Computed values

crystal; space group; system; theory; remark; result; experiment
Sc5Co4Ge; P4/mmm; -; r²SCAN; -; net moment 0.16 μB/atom; -
silica; P21; -; Vashishta (force field); -; volume 14.4 Å³/atom; SiO2 (P3121): volume 12.56 Å³/atom (diffraction)
SrWF6; Fm-3m; initially in the Fm-3m phase; GGA-PBEsol; doubtful: the average over energy may be far from the value at the Fermi level itself, and can even change the other way; density of states within about 0.2 eV of the Fermi level 1.905 states/eV per atom; -
DyAgCu4; F-43m; (111) plane strained biaxially by +1%; GGA-PBEsol; -; volume 14.6 Å³/atom; -
C4H5N3O2; P1; at a pressure of 3 GPa; r2SCAN+D4; -; volume 8.2 Å³/atom; C4H5N3O2 (P1) at ambient pressure: volume 9.69 Å³/atom (105 K, diffraction)
Ga6N3PAs2; P3m1; -; r²SCAN; -; energy of formation -0.23 eV/atom; -
U2NBiSe2; P-4m2; -; r²SCAN; -; volume 22.8 Å³/atom; -
MgLu2O4; Cmce; -; HSE; doubtful; hole mass (harmonic mean over directions) 1.054 m_e; -